We ran PBEsol on Ba2Hg2InSn (P-6m2) and found that its density is 7.92 g/cm³ and its states at Fermi level is 0.80 per eV per atom.
We ran r²SCAN on CaZrO₃ (calcium zirconate) (R3c) and found that its highest zone-centre line's slope with pressure is 5.56 cm⁻¹ per GPa, its highest zone-centre line's Grüneisen parameter is 1.10, its highest Raman-active line's slope with pressure is 6.31 cm⁻¹ per GPa, its least Grüneisen parameter of a zone-centre line above 50 cm⁻¹ is 0.13, its bulk modulus under hydrostatic pressure is 152 GPa and its highest vibration at Γ, without the longitudinal shift is 769 cm⁻¹.
When LaGaH₆ (R3̄) (temperature: 300, bands: hse06, carriers: holes, doping: 19) is calculated with phonons at Γ and the response to a field (r²SCAN), the static permittivity, as AMSET was given it is 21.5 and the polar phonon's effective energy is 84 meV.
We ran r²SCAN on LaTaO4 (C2/c) (remark: with a line 86% as strong at 311 cm⁻¹) and found that its strongest Raman line between 120 and 400 cm⁻¹ is 335 cm⁻¹.
When NaLaSe2 (I41/amd) (temperature: 300) is calculated with Boltzmann equation in PET-MAD, on a structure that the potential relaxed and DFT didn't, the mean lattice thermal conductivity at 300 K by the Boltzmann equation in a learned potential is 3.07 W/(m K), the lattice thermal conductivity in its best direction at 300 K by the Boltzmann equation in a learned potential is 3.57 W/(m K), the lattice thermal conductivity in its worst direction at 300 K by the Boltzmann equation in a learned potential is 2.05 W/(m K), the ratio of the best direction's lattice thermal conductivity to the worst's at 300 K by the Boltzmann equation in a learned potential is 1.74, the mean lattice thermal conductivity with one isotope of each element at 300 K by the Boltzmann equation in a learned potential is 3.09 W/(m K) and the mean width of the phonons, as a share of their frequency, at 300 K by the Boltzmann equation in a learned potential is 3.3 %.
When BaCaHg (I4mm) is calculated with r²SCAN, the density is 5.52 g/cm³ and the cohesive energy is 1.94 eV/atom.
We ran r²SCAN on Ba₂Pd (R3̄m) and found that its phonon-limited resistivity at 300 K along the best direction is 25.16 μΩ cm, its ratio of the highest to the lowest resistivity by direction is 1.19, its phonon-limited resistivity at 77 K by Ziman's formula in r2SCAN is 6.24 μΩ cm, its rise of the phonon-limited resistivity with temperature at 300 K in r2SCAN is 0.338 % per K, its Drude lifetime of the electrons at 300 K in r2SCAN is 32.8 fs and its plasma energy in r2SCAN is 2.37 eV.
When CuGaCl4 (P-42c) is calculated with optB86b-vdW, the volume is 23.9 Å³ per atom. Experimentally, CuGaCl4 (P-42c) has a volume of 24.90 Å³/atom (288 K, diffraction).
We ran r²SCAN on FeAsSe (P2₁/c) and found that its volume is 15.7 Å³ per atom.
We ran r²SCAN+rVV10 on Mn₃Ge₂Te₅ (P3̄m1) and found that its formation energy is -0.33 eV per atom.
When CaBe2P2 (P-3m1) is calculated with HSE06, the volume is 15.9 Å³ per atom.
We ran r²SCAN on LiScRuGe (F-43m) and found that its magnetic moment is 0.00 μB per atom.
We ran r²SCAN+rVV10 on K₂TiS₃ (Cmcm) and found that its magnetic moment is 0.00 μB per atom.
We ran r²SCAN+rVV10 on LiAgBr₂ (P4̄m2) and found that its density is 4.24 g/cm³, its energy above competing phases is 48 meV/atom and its cohesive energy is 2.98 eV/atom.
We ran r²SCAN, of the electrons alone, at long wavelengths on KAlTe₂ (I4/mcm) and found that its birefringence is 0.287 and its refractive index is 2.390.
We ran r²SCAN+D4 on Ar₂Hg (P3̄m1) and found that its formation energy is 0.03 eV per atom.